compound	space group	theory	volume per atom [Å³/atom]	measured
tetragonal ZrFe4Al8	#139	r2SCAN	14.1	-
tetragonal manganese monoxide (MnO)	#119	r2SCAN+rVV10	12.6	MnO (Fm-3m): volume = 10.96 Å³/atom (diffraction)
orthorhombic Hf3CuO	#63	r2SCAN	15.8	-
rhombohedral LiV3O6	#146	r2SCAN	9.6	-